Simulation summary

We ran r²SCAN on LuPd2CdSb2 in P-4m2, tetragonal and found that its formation enthalpy is -0.7 eV/atom.
We ran r2SCAN+rVV10 on Rb2Ni3Se4 in Fmmm, orthorhombic and found that its formation enthalpy is -0.7 eV/atom.
When PdICl in P21/c, monoclinic is calculated with r2SCAN+rVV10, the formation enthalpy is -0.5 eV/atom.
When K2LiYF6 in Fm-3m, cubic is calculated with HSE, the formation enthalpy is -3.5 eV/atom.
When CsZnScSe3 in Cmcm, orthorhombic is calculated with r²SCAN, the formation enthalpy is -1.6 eV/atom.
We ran HSE on copper germanium sulfide (Cu2GeS3) in Cmc21, orthorhombic and found that its formation enthalpy is -0.4 eV/atom. As measured, Cu2GeS3 (Cc) has a formation enthalpy of -213.7 kJ/mol, or -0.3691 eV/atom (298 K, EMF with Cu4RbCl3I2 solid electrolyte).
We ran r²SCAN on CeTh2O6 in Immm and found that its formation enthalpy is -4.0 eV/atom.
We ran r2SCAN+rVV10 on AgGaSiTe4 in I-4, tetragonal and found that its formation enthalpy is -0.2 eV/atom.